MgNbB4 in Pmmm
functional: r2SCAN
bulk modulus: 226 GPa

Ag2CdSiTe4 in I-4, temperature: 600, bands: hse06, carriers: holes, doping: 19
functional: strained cells' stresses (r²SCAN)
longitudinal modulus, as AMSET was given it: 63 GPa

KMo2O4 in P-1
functional: HSE06
formation energy: -1.89 eV/atom

PdF2-type CoF2
functional: r2SCAN
largest atomic moment: 2.62 μB
magnetisation: 0.00 T
lead of parallel spins over the best other order: -24 meV per magnetic atom
observed: CoF2 (rutile, P42/mnm): ordered moment = 2.57 μB (powder, for Co, neutron diffraction)

BiGeTe3 in P-31m
functional: r²SCAN+rVV10
formation energy: -0.19 eV/atom

orthorhombic Bi2SiO5 in Cmc21
functional: HSE06
volume: 14.1 Å³/atom

Ge2SeS in R3m
functional: r²SCAN+rVV10
magnetic moment: 0.00 μB/atom

Mn5Sn7 in I4mm, (100) facet
functional: r2SCAN
surface energy: 0.74 J/m2

TlBiW2O8 in I-4
functional: r²SCAN+rVV10
density: 8.62 g/cm³
cohesive energy: 5.66 eV/atom

NaDyS2 in R-3m
functional: r²SCAN+rVV10
bulk modulus: 52 GPa

Ac2O3 in Pnma
functional: HSE06
calculated least direct gap: 4.25 eV
calculated band gap with spin-orbit coupling: 3.80 eV

SrHgB2O5 in P-1, gap: HSE06, wavelength: 589, thickness: 500
functional: r²SCAN with independent particles and HSE06's gap, at long wavelengths
long-wave refractive index by independent particles: 1.75
long-wave birefringence by independent particles: 0.190

Sc3CoRu3In in R-3m, (02-21) surface
functional: r2SCAN
surface energy: 2.04 J/m2

Tl4AgGaTe4 in C2
functional: r2SCAN
calculated band gap: 0.69 eV

CuCrS2 in P63mc
functional: HSE06, on the structure from r²SCAN+rVV10
electronic permittivity: 9.83

HgZnSe2 in I-42d
functional: r²SCAN+rVV10
magnetic moment: 0.00 μB/atom

BaSrZn4P4 in P-3m1, carriers: electrons
functional: a thermal average over PBEsol's bands (fitted to HSE06's)
electrons' conductivity mass on HSE06's bands: 0.477 mₑ

RbCu3Se2 in R-3m
functional: r²SCAN+rVV10
formation energy: -0.39 eV/atom

K4Sn3Nb8O24 in R3m
functional: r2SCAN
root-mean-square Fermi velocity: 3.62 10⁵ m/s

Cs2PtTe2 in Immm, temperature: 600, bands: hse06, doping: 21
functional: Boltzmann transport at a constant relaxation time (r²SCAN's bands fitted to HSE06's, with spin-orbit coupling)
Seebeck coefficient with 10²¹ electrons per cm³ at 600 K from the bands alone: -106 μV/K
conductivity mass with 10²¹ electrons per cm³ at 600 K: 0.79 mₑ
complexity factor with 10²¹ electrons per cm³ at 600 K: 3.8
peak power factor with electrons at 600 K for 10 fs: 45.1 μW/(cm K²)
peak power factor with electrons at 600 K for 10 fs along the best axis: 81.6 μW/(cm K²)
ratio of the best axis's peak power factor with electrons at 600 K to the worst axis's at that doping: 34.6

Zr2WN2 in P4/nmm
functional: r2SCAN
density: 10.11 g/cm³
cohesive energy: 7.32 eV/atom
states at Fermi level: 0.209 per eV per atom

PbSnO3 in R-3, gap: G0W0, wavelength: 193, period: 100, width: 30, height: 150
functional: r²SCAN+rVV10 with the gap of G0W0@r²SCAN, with independent particles
film's refractive index n at 193 nm: 2.29
film's extinction coefficient k at 193 nm: 1.17

BePo in P63mc
functional: r2SCAN
density: 7.16 g/cm³
energy above competing phases: 6 meV/atom
cohesive energy: 3.11 eV/atom
observed: BePo (sphalerite, F-43m): density = 7.3 g/cm³

TiNb4MoSn2 in Pm
functional: r2SCAN
formation energy: -0.22 eV/atom

Nb3Ir4In2Sb3 in P-43m
functional: r²SCAN+rVV10
magnetic moment: 0.00 μB/atom

rhombohedral LaAlO3 in R-3c, temperature: 300
functional: Boltzmann equation in the hybrid HSE06
mean lattice thermal conductivity at 300 K by the Boltzmann equation in HSE06: 8.90 W/(m K)
lattice thermal conductivity in its worst direction at 300 K by the Boltzmann equation in HSE06: 8.13 W/(m K)
ratio of the best direction's lattice thermal conductivity to the worst's at 300 K by the Boltzmann equation in HSE06: 1.28
mean width of the phonons, as a share of their frequency, at 300 K by the Boltzmann equation in HSE06: 2.20 %
share of the lattice thermal conductivity that is tunnelling between modes at 300 K by the Boltzmann equation in HSE06: 8.00 %
observed: thermal conductivity = 9 W/(m K) (295 K)

Au3BS3 in P-3m1, (0001) facet
functional: r²SCAN+rVV10
surface energy: 0.13 J/m2

Rb2Hg2Cd4Te7 in P42nm
functional: HSE06
calculated band gap: 1.74 eV

Rb2BaPb2UO9 in P-3c1, temperature: 900, bands: hse06, carriers: electrons, doping: 19
functional: AMSET without the carriers' screening of phonons (r²SCAN's bands fitted to HSE06's, with spin-orbit coupling)
Seebeck coefficient with 10¹⁹ electrons per cm³ at 900 K by AMSET: -379 μV/K
peak power factor with electrons at 900 K by AMSET: 5.0 μW/(cm K²)
peak power factor with electrons at 900 K by AMSET along the best axis: 7.9 μW/(cm K²)
ratio of the best axis's peak power factor with electrons at 900 K by AMSET to the worst axis's at that doping: 267.1
peak figure of merit with electrons at 900 K for an assumed lattice: 0.25

W2MoB6 in Cmcm, (311) facet
functional: r2SCAN
surface energy: 3.33 J/m2

Pr3HfAs2F7 in P63/mmc
functional: r2SCAN
remark: 4f moments left out
magnetic moment: 0.00 μB/atom

Nb4ZnGa9 in Cmmm, spin-orbit: if heavy
functional: isotropic Eliashberg theory in r²SCAN
superconducting temperature by isotropic Eliashberg theory in r2SCAN, with any correction for spin-orbit coupling: 2.5 K